PBEsol+SOC predicts that tetragonal Sr2MgZn (P4/mmm) has an E_form of -0.10 eV per atom.
vdW-DF3-opt1 gives orthorhombic La3As2S (Immm) an E_form of -1.87 eV per atom.
r2SCAN gives B7AlN8 (P3m1) (remark: without LO-TO splitting) an ω_max(Γ) of 1280 cm⁻¹.
HSE06 predicts that Ca3WO6 (C2/m) has a calculated bandgap energy of 4.61 eV. As measured, Ca3WO6 (P21/c) has a band gap of 3.6 eV (powder, diffuse reflectance).
PBEsol gives tetragonal GeO2 (I-4) a calculated Eg (direct) of 3.695 eV. In experiments on GeO2 (rutile, P42/mnm), the band gap is 4.68 eV (10 K, optical absorption).
r2SCAN gives orthorhombic HfTaNiSi3 (Amm2) a V/N of 15.2 Å3/atom.
HSE06 predicts that tetragonal In3NSb2 (I-4m2) has a frequency of the lowest Γ-point optical mode (negative values denote imaginary frequencies) of 29.66 cm⁻¹.
HSE06 gives tetragonal Ba2CaAl (P4mm) an elastic-constant Debye temperature TD of 153.2 K.
r2SCAN gives Ta2RuAl (Immm) (on the lattice of Mo2RuAl) an average nearest-neighbour interatomic distance of 2.615 Å and a mean distance d_avg of the 14 nearest atoms from the Ta site of 2.843 Å.
HSE12s gives tetragonal Zn4AuCu (P4/mmm) (on the lattice of Pd4AuCu) a calculated bandgap energy of 0.00 eV.
PBEsol+DMFT gives trigonal CaRhO6Cl (P312) a long-time d-shell moment in the paramagnet (maximum over sites) of 0.031 μ_B and a largest instantaneous d-shell magnetic moment of 1.137 μ_B.
r2SCAN predicts that LuScTa2O8 (P2) has an incompressibility of 171 GPa.
PET-OMAD-S+D3(BJ) (machine-learned potential) predicts that Tl2In3P3S3 (Pm) has a frequency of the lowest Γ-point optical mode (negative values denote imaginary frequencies) of 26.73 cm⁻¹.
PET-OMat-S (machine-learned potential) predicts that HgZnSeTe (P3m1) has a single-crystal elastic constant C44 of 10.29 GPa, an isotropic Poisson ratio (VRH) of 0.351, a longitudinal sound velocity vl (polycrystalline) of 2.991 km/s, a polycrystalline shear wave velocity of 1.433 km/s and an elastic-constant Debye temperature TD of 154.2 K.
PBE0-1/3+SOC predicts that monoclinic K2NaLiZn2O4 (Cm) has a calculated bandgap energy of 4.84 eV.
r²SCAN+SOC predicts that orthorhombic Hf3TaPd2Sb6 (Fmm2) has a DOS near EF (about ±0.4 eV) of 0.487 states/eV per atom and an enthalpy of mixing ΔH_mix from the P-4m2 end members Ta2PdSb3 and Hf2PdSb3 of 2.383 meV atom⁻¹.
MACE-MPA-0 (machine-learned potential) gives MgZnS2 (I-42d) (at 3 GPa) a V/N of 20.7 Å3/atom.
M06-2X predicts that monoclinic Sr2SeS2 (C2/m) (on the lattice of Ba2SeS2) has a calculated Eg (direct) of 4.489 eV.
GLLB-SC gives c-BAs (+5.4% shear strain between [110] and [001]) a calculated bandgap energy of 1.30 eV. When unstrained BAs (zincblende, F-43m) is measured, the band gap is 1.82 eV.
r2SCAN gives orthorhombic V4CN3 (Cmm2) an E_form of -1.07 eV per atom.
PBEsol+DMFT gives tetragonal LuPd2Ga2 (I4/mmm) a long-time d-shell moment in the paramagnet (maximum over sites) of 0.025 μ_B, a largest instantaneous d-shell magnetic moment of 0.752 μ_B and a m*/m_band of 1.014.
r2SCAN predicts that orthorhombic CaScZn4 (Pmmm) has a d_max from Ca to its first coordination shell of 3.338 Å.
PBEsol gives tetragonal HfTaIr4Zn2 (P4/mmm) a V/N of 15.0 Å3/atom.
PBEsol predicts that cubic ScNi4Sb (F-43m) has a longitudinal sound velocity vl (polycrystalline) of 5.511 km/s, a polycrystalline shear wave velocity of 2.816 km/s and an elastic-constant Debye temperature TD of 397.5 K.